Simulation summary

Q: What does r²SCAN give for Fe4CoCu3B4 in No. 38?
A: The theoretical density is 7.804 g/cm³, the average nearest-neighbor distance is 2.077 Å, the lattice constant a is 7.102 Å, the cell length b is 4.275 Å, the c is 7.234 Å and the average distance from the Cu site to its 15 nearest neighbors is 2.511 Å.

Task: estimate the LDA result for Mn2CoIn in F-43m (remark: doubtful).
Answer: magnetic moment per atom 0.50 Bohr magnetons per atom
When it is measured, the saturation moment per atom is 0.475 μB (polycrystal, 5 K, SQUID).

Q: What does r2SCAN+D3(BJ) give for C10H24P2O4 in C2/m (at 2 GPa) (remark: doubtful)?
A: The hole conductivity effective mass (directional harmonic mean) is 2.379 m₀.

Task: estimate the HSE06 result for Ta3Ru in No. 123.
Answer: calculated band gap E_g 0.00 eV

Task: estimate the HSE06 result for Ta4Pd in No. 87 (at 2.5 gigapascals).
Answer: electronic density of states near the Fermi level (within about 0.2 eV) 0.670 states/eV per atom

Task: estimate the r²SCAN result for MgCdSnPbS4 in I-4.
Answer: formation energy from the elements -0.70 eV/atom

Task: estimate the PBEsol result for Ba2OHI in No. 2 (ordered, space group P-1, 57% unlike pairs) (remark: doubtful: it relaxed to a cell whose proportions differ from the given one's by over 8%).
Answer: volume per atom 28.3 Å³/atom

Q: What does WC give for NbFe6Ir in No. 123 (remark: doubtful: it includes the strain energy of another functional's geometry)?
A: The formation energy from the elements is -0.03 eV/atom.